In the lab, AuTm (Pm-3m) shows a volume of 21.80 Å³/atom (diffraction). OFR2 predicts that CsCl-type AuTm has a volume per atom of 21.4 A^3/atom.

Experimentally, Al2Cu (I4/mcm) has a shear modulus of 41.4 GPa (4.2 K, ultrasonic pulse-echo), a Young's modulus of 109.9 GPa (theta phase, 4.2 K, pulse-echo-overlap ultrasound) and a Poisson's ratio of 0.34 (4.2 K, ultrasonic pulse-echo). optB88-vdW gives C16 Al2Cu an isotropic shear modulus of 35.9 GPa, an isotropic Young's modulus of 95.6 GPa, an isotropic Poisson's ratio of 0.331, a C11 of 169 GPa, a C12 of 58.0 GPa and a C13 of 53.0 GPa.

Experiment gives CoPS3 (C2/m) a = 5.901 Å (on the paper's own axes). optB88-vdW gives CoPS3 in C2/m a cell length a of 5.803 angstrom, a lattice constant b of 10.038 angstrom, a lattice parameter c of 6.445 angstrom and a unit cell parameter beta of 107.70 °.

PBEsol, harmonic, on the crystal relaxed again in that predicts that F6Rb2Zr in P-3m1 has a frequency of the highest optical mode at Γ with LO–TO splitting of 573 cm-1.

When AgZr2 (I4/mmm) is measured, the volume is 21.08 Å³/atom (diffraction). HSE06+D3 gives AgZr2 in I4/mmm a volume per atom of 20.2 A^3/atom.

In the lab, EuO3Ti (Pm-3m) shows a C44 of 116.3 GPa (cubic perovskite, single crystal, 288 K, resonant ultrasound spectroscopy). DFT (PBE) predicts that cubic EuO3Ti has a C33 of 326 GPa, a C44 of 92.5 GPa and a C66 of 92.5 GPa.

Experimentally, BeO (P63mc) has a refractive index of 1.719 (hexagonal, 293 K) and a size of the birefringence of 0.015 (bromellite, at 589 nm). DFT (PBEsol) gives wurtzite BeO in P63mc (on the r2SCAN structure) (remark: on the structure from r²SCAN, of the electrons alone, at long wavelengths) a n of 1.77 and a birefringence of 0.0189.

In experiments on Hf5Sn3 (P63/mcm), the volume is 21.79 Å³/atom (diffraction). vdW-DF-cx gives Hf5Sn3 in P63/mcm a volume per atom of 21.4 A^3/atom.

Experiment gives GaRh (Pm-3m) a = 3.01 Å (CsCl type). r2SCAN+D4 gives CsCl-type GaRh a cell length a of 2.992 angstrom.

As measured, FLi (Fm-3m) has a formation enthalpy of -612.1 kJ/mol (cubic, 298 K). PET-MAD (a learned potential that was trained on r2SCAN), at its own relaxed structure and not DFT's gives rock-salt FLi a formation energy of -3.18 eV/atom.

In experiments on CePO4 (P21/c), the shear modulus is 58 GPa (polycrystal) and the Young's modulus is 150 GPa (polycrystal). HSE06 hybrid DFT gives CePO4 in P21/c an isotropic shear modulus of 53.7 GPa, an isotropic Young's modulus of 139 GPa, an isotropic Poisson's ratio of 0.297, a C11 of 249 GPa, a C12 of 74.0 GPa and a C13 of 73.8 GPa.

When GdN (Fm-3m) is measured, the band gap is 0.95 eV (film, 95 nm, optical absorption). B3LYP gives rock-salt GdN a theoretical energy gap of 0.62 eV.

HSE06+D3 predicts that lacunar spinel GaSe8V4 in F-43m has a V spin magnetic moment m_s of 1.75 μB.

vdW-DF3-opt2 gives β-FeO4S (remark: in its own antiferromagnetic order) a total magnetic moment per atom of 0.00 μ_B/atom.

SCAN predicts that TbMnO3 in Pnma has a formation energy of -3.05 eV/atom.

Experimentally, CuLa3O2S3 (Pnma) has a volume of 19.20 Å³/atom (diffraction). r2SCANh predicts that CuLa3O2S3 in Pnma has a volume per atom of 19.3 A^3/atom.